| crystal | symmetry | system | method | remark | result | measured |
|---|---|---|---|---|---|---|
| Te | P3121 | at 1.5 GPa | HSE | - | calculated E$_{g}$ (direct) 0.600 eV | Te (P3121) at ambient pressure: band gap = 0.32 eV (300 K, direct) |
| Ca-Ni-Sn compound CaNiSn | P4/nmm | - | vdW-DF3-opt2 | - | average volume per atom 22 A^3/atom | - |
| VMoSi4 | C2/m | - | vdW-DF-C09 | doubtful: it includes the strain energy of another functional's geometry | heat of formation -0.5 eV/atom | - |
| rhodium palladium silicide Rh$_{2}$PdSi$_{2}$ | P4/mbm | - | SevenNet-0 (machine-learned potential) | - | C44 30.22 GPa; Voigt-Reuss-Hill Poisson ratio ν$_{VRH}$ 0.421; longitudinal sound velocity v$_{l}$ (polycrystalline) 5.332 km s⁻¹; S-wave velocity of the polycrystalline material 1.973 km s⁻¹; Debye characteristic temperature from elastic data 278.2 K | - |
| L21 Co$_{2}$MnSi | - | +3% biaxial strain in the (110) plane | GGA-PBEsol | - | lowest zone-centre optic mode frequency (negative when imaginary) 236.1 1/cm | - |
| Fe-Co-Pd compound FeCo$_{2}$Pd | P4mm | - | AM05+SOC | - | calculated electronic band gap 0.0 eV | - |
| Sc-Pd-Sn compound ScPdSn | F$\bar{4}$3m | - | rev-vdW-DF2 | without LO-TO splitting | highest-frequency Γ mode without LO–TO splitting 207 1/cm | - |
| O$_{6}$Pb$_{2}$SiTi | P4/mmm | - | MACE-MPA-0 (machine-learned potential) | - | Hill-averaged shear modulus G$_{H}$ 95.03 GPa; VRH Young's modulus 242.2 GPa; Voigt-Reuss-Hill Poisson ratio ν$_{VRH}$ 0.275; longitudinal sound velocity v$_{l}$ (polycrystalline) 6.054 km s⁻¹; S-wave velocity of the polycrystalline material 3.375 km s⁻¹; Debye characteristic temperature from elastic data 493.2 K | - |
| Zr-Cu-Sn compound ZrCuSn | P6$_{3}$mc | - | PET-OMat-S (machine-learned potential) | - | lowest zone-centre optic mode frequency (negative when imaginary) 95.03 1/cm | - |
| calcium tin fluoride CaSnF$_{6}$ | P312 | - | PBEsol+D3(BJ) | - | heat of formation -3.1 eV/atom | - |
| RbCsAu4P2 | I-4m2 | - | r²SCAN | without LO-TO splitting | highest-frequency Γ mode without LO–TO splitting 452 1/cm | - |
| GaAl3N4 | Pmn21 | - | r2SCAN+D3(BJ)-ATM | - | heat of formation -1.4 eV/atom | - |
| calcium cadmium telluride Ca$_{2}$CdTe$_{3}$ | P$\bar{3}$m1 | - | PET-MAD-S 1.6 (machine-learned potential) | - | Hill-averaged shear modulus G$_{H}$ 21.47 GPa; VRH Young's modulus 55.38 GPa; C11 70.94 GPa; C12 31.12 GPa; C13 29.76 GPa; C33 71.57 GPa | - |
| iridium aluminum germanide Ir$_{2}$Al$_{2}$Ge | P$\bar{3}$m1 | - | LDA | - | D(E) averaged from about 0.2 eV below to about 0.2 eV above E$_{F}$ 0.397 states/eV per atom | - |
| hexagonal Si$_{2}$Y | - | - | GGA-PBEsol | without LO-TO splitting | highest-frequency Γ mode without LO–TO splitting 417 1/cm | - |
| Zr-Rh-Al compound ZrRhAl$_{5}$ | P4/mmm | - | GGA-PBEsol | - | C33 241.0 GPa; C44 72.58 GPa; Voigt-Reuss-Hill Poisson ratio ν$_{VRH}$ 0.246; longitudinal sound velocity v$_{l}$ (polycrystalline) 6.841 km s⁻¹; S-wave velocity of the polycrystalline material 3.972 km s⁻¹; Debye characteristic temperature from elastic data 513.3 K | - |
| strontium silver gold oxide Sr$_{2}$AgAuO$_{4}$ | C2/m | - | HSE | - | average volume per atom 16 A^3/atom | - |
| 3R-S$_{2}$Ta | - | -2% uniaxial strain along [0001] | rVV10 | - | calculated electronic band gap 0.0 eV | - |
| SnTe | R3m | - | mBEEF | - | average volume per atom 31 A^3/atom | SnTe (Fm-3m): volume = 31.45 Å³/atom (diffraction) |
| magnesium cadmium sulfide Mg$_{2}$CdS$_{3}$ | Cc | - | r2SCAN+rVV10 | - | enthalpy of mixing ΔH$_{mix}$ from the F$\bar{4}$3m end members CdS and MgS -0.769 meV/atom | - |
| Mg$_{2}$S$_{2}$SeZn | Cmc2$_{1}$ | - | optB86b-vdW | - | average volume per atom 23 A^3/atom | - |
| Ti-Rh-Cu-Ga compound TiRhCuGa | F$\bar{4}$3m | - | r2SCAN+rVV10 | - | average volume per atom 14 A^3/atom | - |
| Sr4Br7Cl | P-43m | - | GGA-PBEsol | - | average volume per atom 32 A^3/atom | - |
| Au-Mg-In compound Au$_{4}$Mg$_{3}$In$_{5}$ | P$\bar{4}$3m | - | PET-OMat-S (machine-learned potential) | without LO-TO splitting | highest-frequency Γ mode without LO–TO splitting 190 1/cm | - |